Benchmark for vacancy-ordered double perovskite Cs2SnBr6 (Fm-3m)

Lattice constant a
- calculated, rev-vdW-DF2: 10.82 Å
- calculated, revPBE: 11.78 Å
- calculated, PBE+D3: 10.9 Å
- calculated, DFT (LDA): 10.49 Å
- calculated, RPBE: 11.85 Å
- calculated, DFT-r2SCAN: 10.98 Å
- calculated, vdW-DF2: 11.17 Å
- calculated, DFT-HSE06: 11.15 Å
- calculated, DFT-PBE: 11.25 Å
- calculated, optB88-vdW: 10.84 Å
- calculated, r2SCAN0: 10.96 Å
- calculated, PBE0: 11.14 Å
- calculated, SCAN: 10.92 Å
- calculated, DFT-PBEsol: 10.81 Å
- measured: 10.79 Å (J1_1 (K2PtCl6 type), diffraction)

Highest zone-center phonon (calculated without LO-TO splitting)
- calculated, DFT-r2SCAN: 207.3 cm⁻¹
- calculated, DFT (LDA): 203.5 cm⁻¹
- calculated, PET-OMat-S (machine-learned potential): 195.6 cm⁻¹
- calculated, N12: 201.5 cm⁻¹
- calculated, DFT-PBEsol: 205.9 cm⁻¹
- calculated, PBE+D3(BJ): 200.2 cm⁻¹
- calculated, r2SCAN+rVV10: 211 cm⁻¹
- calculated, PBEsol+D3(BJ)-ATM: 211.5 cm⁻¹
- measured: 222 cm⁻¹ (298 K, nu3 (t1u) mode)

Bulk modulus
- calculated, revPBE: 4.73 GPa
- calculated, PET-OMat-S (machine-learned potential): 8.01 GPa
- calculated, MACE-MPA-0 (machine-learned potential): 9.31 GPa
- calculated, DFT (LDA): 21.03 GPa
- calculated, DFT-PBEsol: 11.06 GPa
- calculated, r2SCAN+rVV10: 15 GPa
- calculated, r2SCAN+SOC: 11.24 GPa
- calculated, DFT-PBE: 8.33 GPa
- calculated, PET-OMat-S+D3(BJ) (machine-learned potential): 11.44 GPa
- calculated, DFT-r2SCAN: 11 GPa
- measured: 11 GPa (powder, synchrotron X-ray diffraction to 20 GPa)